Calculated properties

Crystal  Symmetry  Functional  Atomic volume [Å3/atom]  experiment
Fe₇Co  Pmmm, orthorhombic  DFT (r2SCAN)  12  -
FrRbHgF₄  I4mm, tetragonal  DFT (r2SCAN)  22  -
NaSrMg₂F₇  Imma, orthorhombic  DFT (r2SCAN)  13  -
Y₂PdCu  P2₁/m, monoclinic  DFT (r2SCAN)  22  -
Fr₂KEuF₆  Fm3̄m, cubic  DFT (r2SCAN)  22  -
ErIrGe2  Immm  DFT (r2SCAN)  19  volume = 18.43 Å³/atom (diffraction)
SrAl₃Ge  I4mm, tetragonal  DFT (r2SCAN)  22  -
BaSrPd3P3  Immm  DFT (r2SCAN)  20  -
NiPt4Cu4  I4/mmm  DFT (r2SCAN)  13  -
YHg₃  P6₃/mmc, hexagonal  DFT (r2SCAN)  23  volume = 22.56 Å³/atom (diffraction)
CrSnO₂  R3̄m, rhombohedral  r2SCAN+U  13  -
Ca₃Zn₂Sn₄  C2/m, monoclinic  DFT (r2SCAN)  26  -